Na4SiSe4 (Pnma): theory against experiment

Volume
- calculated, r²SCAN+rVV10: 25.41 Å³/atom
- calculated, r²SCANh: 26 Å³/atom
- calculated, DFT (r2SCAN): 26.04 Å³/atom
- expt.: 25.83 Å³/atom (294 K, diffraction)